Calculations on lithium zinc antimonide (LiZnSb) (P4/nmm) with r2SCAN meta-GGA yield a volume of 20.9 Å^3/atom.
Calculations on potassium tantalum fluoride (KTaF6) (Fm-3m) with DFT (PBEsol) yield a volume of 23.6 Å^3/atom.
Calculations on sodium thallium selenide (NaTlSe2) (R-3m) with r2SCAN meta-GGA yield a volume of 25.4 Å^3/atom.
Calculations on Ca2BiBr (R-3m) with r²SCAN+rVV10 yield a volume of 32.2 Å^3/atom.
With r²SCAN+rVV10, we obtain for thallium mercury tin selenide (Tl2HgSnSe4) (I-42m) a volume of 27.9 Å^3/atom.
Calculations on ThRhSb (F-43m) with r²SCAN+rVV10 yield a volume of 24.8 Å^3/atom.
With r²SCAN+rVV10, we obtain for cesium lead iodide (CsPbI3) (Cmcm) a volume of 44.9 Å^3/atom. Measurements on CsPbI3 (Pnma) find a volume of 47.46 Å³/atom (295 K, diffraction).
With r2SCAN meta-GGA, we obtain for LiSbF6 (Fm-3m) a volume of 14.8 Å^3/atom.
Calculations on MgAl3 (Pm-3m) with r2SCAN meta-GGA yield a volume of 17.3 Å^3/atom.
Calculations on cesium silver aluminum fluoride (Cs2AgAlF6) (Fm-3m) with r2SCAN meta-GGA yield a volume of 16.4 Å^3/atom.
Calculations on osmium arsenide (OsAs2) (I4/mcm) with r2SCAN meta-GGA yield a volume of 16.4 Å^3/atom. In the lab, OsAs2 (Pnnm) shows a volume of 16.82 Å³/atom (diffraction).
Calculations on Nb3In (Pm-3n) with r2SCAN meta-GGA yield a volume of 18.7 Å^3/atom. In experiments on Nb3In (Pm-3n), the volume is 18.64 Å³/atom (diffraction).
Calculations on cesium zirconium oxide (Cs2ZrO3) (Cmcm) with HSE06 hybrid DFT yield a volume of 21.9 Å^3/atom.
Calculations on trigonal K2GeF6 with r²SCAN+rVV10 yield a volume of 13.5 Å^3/atom. In experiments on it, the volume is 14.13 Å³/atom (diffraction).
Calculations on elpasolite Cs2KAlF6 with r2SCAN meta-GGA yield a volume of 17.4 Å^3/atom.
Calculations on sodium silver cadmium sulfide (NaAgCdS2) (P3m1) with r2SCAN meta-GGA yield a volume of 21.8 Å^3/atom.
Calculations on cubic double perovskite Ba2YBiO6 with r2SCAN meta-GGA yield a volume of 15.9 Å^3/atom. In experiments on it, the volume is 15.73 Å³/atom (diffraction).
With r²SCAN+rVV10, we obtain for cesium lithium lutetium bromide (Cs2LiLuBr6) (Fm-3m) a volume of 32.2 Å^3/atom.
Calculations on Rb2SiF6 (P-3m1) with DFT (PBEsol) yield a volume of 15.1 Å^3/atom.
With r2SCAN meta-GGA, we obtain for sodium zinc phosphide (NaZnP) (P4/nmm) a volume of 18.6 Å^3/atom.
Calculations on barium aluminum niobium oxide (Ba2AlNbO6) (Fm-3m) with r2SCAN meta-GGA yield a volume of 12.7 Å^3/atom.
With r2SCAN meta-GGA, we obtain for FeAs2 (Pnnm) a volume of 15.0 Å^3/atom. Experiment gives it a volume of 15.19 Å³/atom (diffraction).
Calculations on KTlSe2 (R-3m) with r2SCAN meta-GGA yield a volume of 29.0 Å^3/atom.
Calculations on cesium silver tantalum selenide (CsAg2TaSe4) (Ama2) with r²SCAN+rVV10 yield a volume of 30.6 Å^3/atom.